Computed values

| Compound | Space group | System | Theory | Calculated electronic band gap [eV] | experiment |
|---|---|---|---|---|---|
| CoLi2Ba2O2Se2 | I4/mmm | - | rVV10 | 0.00 | - |
| TlAlK2Te4 | I-42m | - | DD-r²SCANH | 1.59 | - |
| IrCr2 | Cmcm | - | r2SCAN | 0.00 | - |
| Cd4MgSe5 | I-4 | on the lattice of MgCd4S5 | TASK | 2.79 | - |
| GeVAsO6 | P312 | - | TASK | 0.00 | - |
| GaLaOTe2 | Pca2_1 | - | HSE06 | 1.33 | - |
| Ni3Ca2As | R-3m | - | TM | 0.00 | - |
| ZnSr2NAs | P2_1/m | - | HSE06 | 1.55 | - |
| Ti4PdInC2 | P-6m2 | - | HSE03 | 0.00 | - |
| hexagonal GaP | - | -0.75% biaxial strain in the (10-10) plane | M06-SX | 2.15 | GaP (P63mc): band gap = 2.19 eV (nanostructure, film, 10 K, photoluminescence excitation) |
| In4SiGe3O14 | R-3m | - | HSE06 | 3.17 | - |
| Hg2Be2STe3 | Pmm2 | - | MS-PBEl | 0.36 | - |
| ilmenite-type ZnTiO3 | R-3 | +2.25% uniaxial strain along [0001] | B3LYP | 4.99 | unstrained ZnTiO3 (R-3): band gap = 3.06 eV |
| AgAuIn4 | P4/mmm | on the lattice of NiAuIn4 | OFR2 | 0.00 | - |
| Mg2Sn2Se3Te | Cm | - | GW (G0W0 from r²SCAN) | 0.60 | - |
| Mg2Zn2SeTe3 | R3m | on the lattice of Cd2Mg2SeTe3 | DD-RSH-CAM | 2.47 | - |
| La2ZnPtO6 | R-3 | - | PBEsol | 1.82 | - |
| RuNb3 | Immm | - | HSE06 | 0.00 | - |
| AlP3 | R-3m | - | HSE06 | 0.00 | - |
| Ba4B2O6BrCl | P3m1 | - | optB88-vdW | 3.25 | - |
| Sc4PSe3 | Pm-3m | -1% biaxial strain in the (111) plane | HSE06 | 0.00 | - |
| BaAu2SiS3Se | P1 | - | HSE06 | 1.79 | - |
| NiAs-type TiSe | - | -1% biaxial strain in the (11-20) plane | LDA | 0.00 | - |
| ZnBeSe2 | Pna2_1 | - | TASK | 4.20 | - |